First-principles data

Crystal & Space group & Case & Functional & Remark & Result & lab value \\
\hline
L21 AlFe$_2$Nb & - & under biaxial strain of -1% in the (110) plane & vdW-DF & - & average volume per atom 13 Å³ per atom & - \\
NbZn & P2$_1$/m, monoclinic & - & PET-MAD-S 1.6 (machine-learned potential) & without LO-TO splitting & highest optical phonon frequency at Γ 248 cm-1 & - \\
PtNi5 & P-6m2 & -1.5% biaxial strain in the (0001) plane & r2SCAN meta-GGA & - & N(E) within ~0.2 eV of E$_F$ 1.338 states/eV per atom; spin polarisation near the Fermi level -77.89 %; maximum site-projected spin moment 0.869 Bohr magnetons; total energy per atom referenced to zero strain 7.222 meV/atom; average in-plane stress (tensile positive) -6.952 GPa & - \\
K2SnTaO6 & Fm-3m & - & GGA-PBEsol & - & ν$_{VRH}$ 0.262; aggregate compressional wave velocity V$_P$ 6.882 km/s; shear sound speed (polycrystalline) 3.911 km/s; elastic Debye temperature θ$_D$ 548.1 K & - \\
As$_3$Ga$_3$InSb & Pm, monoclinic & - & r2SCAN+SOC & doubtful: it includes the strain energy of another functional's geometry & formation enthalpy -0.4 eV/atom & - \\
NbAu3 & P4/nmm & - & r2SCAN+SOC & - & average volume per atom 18 Å³ per atom & - \\
MoS$_2$ & P4$_2$/mnm, tetragonal & - & PBEsol+DMFT & - & largest long-lived d-shell local moment in the paramagnetic state 0.237 Bohr magnetons; instantaneous d-shell moment (maximum over sites) 1.796 Bohr magnetons; quasiparticle mass renormalization 1.209 & - \\
AgCl$_6$NaPbSn & R3, rhombohedral & - & r2SCAN+SOC & - & hole eff. mass (directional harmonic avg.) 3.452 m_e; ΔE$_{mix}$ vs. R3 Na$_2$PbSnCl$_6$ and R3 Ag$_2$PbSnCl$_6$ 3.479 meV/atom & - \\
CuGa2AsS2 & I-4m2, No. 119 & - & GGA-PBEsol & - & shear modulus (VRH average) 37.97 GPa; Hill Young's modulus E$_H$ 98.23 GPa; C$_{11}$ 142.1 GPa; C$_{12}$ 34.17 GPa; C$_{13}$ 62.49 GPa; C$_{33}$ 111.1 GPa & - \\
Au$_2$InPdSb & P3m1, trigonal & - & PET-OMat-S (machine-learned potential) & - & average volume per atom 22 Å³ per atom & - \\
BRu$_6$Ti$_2$ & Fm$\bar{3}$m, cubic & - & r2SCAN+SOC & - & computed energy gap 0.0 eV & - \\
BF$_5$Na$_2$ & I4$_1$/amd, tetragonal & - & r2SCAN meta-GGA & - & static k value 4 & - \\
stannite Cu2ZnGeS4 & I-42m & - & GGA-PBEsol & without LO-TO splitting & highest optical phonon frequency at Γ 368 cm-1 & - \\
GaNa$_3$O$_8$P$_2$ & C2/m, monoclinic & - & r2SCAN meta-GGA & - & static k value 11 & - \\
As$_3$BGa$_2$ & Imm2, orthorhombic & at the lattice parameters of Ga$_2$BP$_3$ & r2SCAN meta-GGA & - & lowest Γ-point phonon frequency excluding acoustic modes (imaginary reported as negative) 71.08 cm-1 & - \\
AgCu$_5$Pt$_2$ & I4/mmm, tetragonal & - & PET-OMAD-S (machine-learned potential) & - & shear modulus (VRH average) 55.07 GPa; Hill Young's modulus E$_H$ 149.0 GPa; highest Γ-point phonon frequency of the simulation cell 253.6 cm-1; ν$_{VRH}$ 0.353; aggregate compressional wave velocity V$_P$ 4.308 km/s; shear sound speed (polycrystalline) 2.055 km/s & - \\
Al$_3$Ga$_2$N$_5$ & R3m, rhombohedral & - & HSE06 hybrid DFT & - & computed energy gap 4.0 eV & Al0.6Ga0.4N (alloy, wurtzite, P63mc): band gap = 4.72 eV (film, 295 K, optical transmission) \\
3R-CuLaO$_2$ & - & under biaxial strain of +2.4% in the (0001) plane & PET-OMAD-S (machine-learned potential) & without LO-TO splitting & highest optical phonon frequency at Γ 627 cm-1 & unstrained CuLaO2 (3-layer polytype, R-3m): highest zone-centre phonon = 652 cm⁻¹ (powder, Raman) \\
K2GaYO4 & P2/m & - & r2SCAN+rVV10 & - & average volume per atom 14 Å³ per atom & - \\
Ba$_2$BeN$_2$ & I4/mmm, tetragonal & uniaxial [100] strain of +0.75% & GGA-PBEsol & - & lowest Γ-point phonon frequency excluding acoustic modes (imaginary reported as negative) 63.62 cm-1 & - \\
SSe$_2$Sn$_2$Te & Cm, monoclinic & - & rVV10 & - & formation enthalpy -0.2 eV/atom & - \\
Au$_4$Ti & I4/m, tetragonal & ε = +1.5% along [100], all other strain components zero & EAM (force field) & - & total energy per atom referenced to zero strain 2.033 meV/atom; uniaxial tensile stress (negative in compression) 2.429 GPa & - \\
AlMo4 & I4/m & - & r2SCAN meta-GGA & - & average volume per atom 15 Å³ per atom & - \\
CCuV$_2$ & R$\bar{3}$m, rhombohedral & at the lattice parameters of V$_2$RhC & r2SCAN meta-GGA & - & resistivity–mean free path product in the basal plane 9.252 10⁻¹⁶ Ω m²; out-of-plane (c-axis) ρλ product 10.66 10⁻¹⁶ Ω m² & - \\